SiTe (silicon monotelluride) [Cmc21], Cmc2₁ starting structure; rev-vdW-DF2; G_VRH: 18.56 GPa; Hill-averaged Young's modulus: 45.63 GPa; Poisson's ratio (Voigt–Reuss–Hill average): 0.229
CuNb [Pm-3m]; r2SCAN; V/N: 15 Å³ per atom
AgAlBaH6 [F-43m]; PET-MAD-S 1.6 (machine-learned potential); V/N: 13 Å³ per atom
LuBiO2 [R-3m]; r2SCAN; E_form: -2.6 eV/atom
Ag2CoSnS4 [I-4], +1% biaxial strain in the (001) plane; r2SCAN; V/N: 23 Å³ per atom
CH8AsN3O4 [P21/c], at 8 GPa; r2SCAN+D3(BJ)-ATM; V/N: 7 Å³ per atom; vs experiment: CH8AsN3O4 (P21/c) at ambient pressure: volume 9.58 Å³/atom (295 K, diffraction)
stannite Cu2CdGeSe4 [I-42m]; HSE06; calculated energy gap: 0.9 eV; vs experiment: band gap 1.2 eV (α, stannite type)
C4H5BrN2O [P-1], at 1 GPa; r2SCAN+D3(BJ); ρ: 2.236 g/cc; average nearest-neighbor distance ⟨d_NN⟩: 1.226 angstrom; minimum first-shell coordination distance d_min of H: 1.007 angstrom; maximum distance from H to its first-shell neighbors: 1.092 angstrom; (V − V_0)/V_0: -7.061 %
Al3Ca3O14Sn2Ta [P321]; HSE06; calculated energy gap: 4.8 eV
Na3Al3Ga2N6 [P-6]; SevenNet-l3i5 (machine-learned potential); E_form: -0.2 eV/atom
WSe2 (tungsten(IV) selenide) [P-3m1], 8 GPa; r2SCAN; DOS within ~0.2 eV of E_F: 0.382 states/eV per atom; mean carrier speed at the Fermi energy: 4.695 10⁵ m/s
Sc2CF2 [P-3m1]; RPA@r2SCAN; E_form: -2.6 eV/atom
stannite Ag2Se4SiZn, -0.5% (001) biaxial strain; SevenNet-l3i5 (machine-learned potential); strain energy per atom: 0.209 meV per atom; average in-plane stress (tensile positive): -0.266 GPa
Mo5Ni2Ru3 [Cm], 10 GPa; LDA; DOS within ~0.2 eV of E_F: 0.925 states/eV per atom
O8PbSrZr3 [Cm]; DD-r2SCANH; calculated minimum direct band gap: 5.933 eV
NiSc5 [C2/m]; r2SCAN; V/N: 22 Å³ per atom